DFT results

crystal  space group  case  theory  result  observed
NaCrSn2Se6  P-31m  -  r²SCAN+rVV10  calculated minimum vertical gap between the valence and conduction bands 1.37 eV  -
Ca(OH)F  P21/m, monoclinic  -  HSE06  calculated minimum vertical gap between the valence and conduction bands 6.63 eV  -
CuNbCl6  P3, trigonal  -  HSE06  calculated minimum vertical gap between the valence and conduction bands 1.92 eV  -
SiO2  I4/mcm, tetragonal  -  HSE06  calculated minimum vertical gap between the valence and conduction bands 7.41 eV  SiO2 (P42/mnm): optical gap 8.75 eV (single crystal, 290 K, optical absorption threshold)
Tl4TiO4  I41/a, tetragonal  -  r2SCAN  calculated minimum vertical gap between the valence and conduction bands 3.16 eV  -
molybdenite (MoS2)  P63/mmc, hexagonal  -  HSE06  calculated minimum vertical gap between the valence and conduction bands 2.17 eV  -
chalcopyrite CdSnP2  I-42d, tetragonal  -  HSE06  calculated minimum vertical gap between the valence and conduction bands 1.15 eV  band gap 1.16 eV (300 K, reflectance spectra)
Ra2SrCl6  Immm  -  HSE06  calculated minimum vertical gap between the valence and conduction bands 6.54 eV  -
ordered Rb0.5Li0.5Cl  P4/nmm, tetragonal  -  HSE06  calculated minimum vertical gap between the valence and conduction bands 6.71 eV  -
Si4OCl4  P2/m, monoclinic  -  HSE06  calculated minimum vertical gap between the valence and conduction bands 2.37 eV  -
FrBiF6  R-3, rhombohedral  -  HSE06  calculated minimum vertical gap between the valence and conduction bands 5.40 eV  -
Zn2SiO4-II  -  -  HSE06  calculated minimum vertical gap between the valence and conduction bands 4.81 eV  Zn2SiO4 (willemite, R-3): band gap 5.4 eV
inverse perovskite LiSrH3  Pm-3m  -  r²SCAN+rVV10  calculated minimum vertical gap between the valence and conduction bands 3.42 eV  -
Y2O2(O2)  C2/m, monoclinic  -  HSE06  calculated minimum vertical gap between the valence and conduction bands 5.23 eV; ρ 5.02 g/cc; energy relative to competing phases 132 meV per atom  -
Rb2CuSb  Cmcm  -  HSE06  calculated minimum vertical gap between the valence and conduction bands 1.75 eV; ρ 4.00 g/cc; energy relative to competing phases -32 meV per atom  -
2H-MoTe2  P63/mmc  -  rev-vdW-DF2  calculated minimum vertical gap between the valence and conduction bands 1.03 eV  smallest direct gap 1.03 eV (room-temperature photoluminescence)
La2ZnSnO6  P21/c, monoclinic  -  HSE06  calculated minimum vertical gap between the valence and conduction bands 4.70 eV; bandgap calculated with spin–orbit coupling (SOC) 4.69 eV  -
CuCNO  Cmcm, orthorhombic  -  HSE06  calculated minimum vertical gap between the valence and conduction bands 3.41 eV  -
RbUO3Cl  C2/m, monoclinic  -  HSE06  calculated minimum vertical gap between the valence and conduction bands 3.82 eV  -
Li2YSbS4  C2, monoclinic  -  HSE06  calculated minimum vertical gap between the valence and conduction bands 1.34 eV; ρ 3.54 g/cc; energy relative to competing phases 14 meV per atom  -
BiCdO2I  P21/m, monoclinic  -  HSE06  calculated minimum vertical gap between the valence and conduction bands 3.04 eV; ρ 6.79 g/cc; energy relative to competing phases -34 meV per atom  BiCdO2I (alloy, I4/mmm): band gap 2.52 eV (nanostructure, optical absorption edge)
Na3LuF6  Cm, monoclinic  -  HSE06  calculated minimum vertical gap between the valence and conduction bands 8.64 eV  -
UV2O8  C2/m  no spin  r²SCAN+rVV10  calculated minimum vertical gap between the valence and conduction bands 1.56 eV  -
NaZnP  Pnma, orthorhombic  -  HSE06  calculated minimum vertical gap between the valence and conduction bands 1.99 eV  -
BaZn2F6  P-31m, trigonal  -  HSE06  calculated minimum vertical gap between the valence and conduction bands 7.31 eV  -
NaY3SiS7  P63, hexagonal  -  HSE06  calculated minimum vertical gap between the valence and conduction bands 3.35 eV  -
ZnGa2ZrN4  R3m  -  HSE06  calculated minimum vertical gap between the valence and conduction bands 3.22 eV  -
YSbBr6  R3, rhombohedral  -  HSE06+D3  calculated minimum vertical gap between the valence and conduction bands 4.06 eV; ρ 4.37 g/cc; energy relative to competing phases 20 meV per atom  -
KNaO  P4/nmm, tetragonal  -  HSE06  calculated minimum vertical gap between the valence and conduction bands 4.06 eV  -
Li2BeSbH  P3m1, trigonal  -  HSE06  calculated minimum vertical gap between the valence and conduction bands 2.37 eV; ρ 3.01 g/cc  -
Ba3Te2O9  P63/mmc  -  r2SCAN  calculated minimum vertical gap between the valence and conduction bands 3.40 eV  -
NaSrHfSbO6  F-43m, cubic  -  HSE06  calculated minimum vertical gap between the valence and conduction bands 5.46 eV  -